* radium gallium sulfide (RaGa2S4) (Cccm, no. 66): r2SCAN theoretical min. direct gap 3.32 eV
* ZnThTeO6 (Pna21, no. 33): HSE06 theoretical min. direct gap 4.49 eV, mass density 7.66 g/cm3, energy relative to competing phases 23 meV per atom
* Li2B2O5 (P21212, no. 18): HSE06 theoretical min. direct gap 5.41 eV
* AcBiO2Se (Amm2, no. 38): HSE06 theoretical min. direct gap 2.32 eV
* ThPtSn intermetallic (F-43m, no. 216): HSE06 theoretical min. direct gap 1.24 eV
* alpha-cristobalite SiO2: HSE06 theoretical min. direct gap 7.63 eV; vs experiment: SiO2 (P42/mnm): optical gap = 8.75 eV (single crystal, 290 K, optical absorption threshold)
* Mg3TeO6 (R3, no. 146): HSE06 theoretical min. direct gap 5.30 eV, mass density 4.67 g/cm3, energy relative to competing phases 16 meV per atom; vs experiment: Mg3TeO6 (R-3): density = 4.45 g/cm³ (single crystal, X-ray density, X-ray diffraction)
* LiI·H2O (Pmma, no. 51): rev-vdW-DF2 theoretical min. direct gap 3.54 eV
* cesium bismuth fluoride (CsBiF4) (P21, no. 4): rev-vdW-DF2 theoretical min. direct gap 4.93 eV
* sodium palladium chloride (Na2PdCl4) (P4/mmm, no. 123): r²SCAN+rVV10 theoretical min. direct gap 1.44 eV
* sodium calcium phosphide (NaCaP) (F-43m, no. 216): r2SCAN theoretical min. direct gap 2.33 eV
* (HF)2(CO2) (Cm, no. 8): r²SCAN+rVV10 theoretical min. direct gap 7.31 eV
* Li2TeCl6 (P-31m, no. 162): HSE06 theoretical min. direct gap 3.30 eV
* yttrium copper zinc phosphide (YCuZnP2) (P3m1, no. 156): HSE06 theoretical min. direct gap 1.40 eV
* half-Heusler LiZnP: HSE06 theoretical min. direct gap 2.57 eV
* bismuth indium selenide (BiInSe3) (R3m, no. 160): HSE06 theoretical min. direct gap 1.60 eV
* rubidium indium bromide (RbIn4Br5) (P4, no. 75): HSE06 theoretical min. direct gap 2.41 eV
* YBS3 (R32): HSE06 theoretical min. direct gap 3.20 eV
* Cd2O(OH)2 (P-3m1, no. 164): HSE06 theoretical min. direct gap 2.20 eV
* BaH2 (P63/mmc): HSE06 theoretical min. direct gap 3.73 eV
* strontium aluminum arsenide (Sr3Al2As4) (C2/c, no. 15): HSE06 theoretical min. direct gap 1.78 eV
* LiW2N4H3 (R3m, no. 160): HSE06 theoretical min. direct gap 1.90 eV
* cubic CsClO4: HSE06 theoretical min. direct gap 7.39 eV
* LiAgMgI4 (I-4): HSE06 theoretical min. direct gap 4.11 eV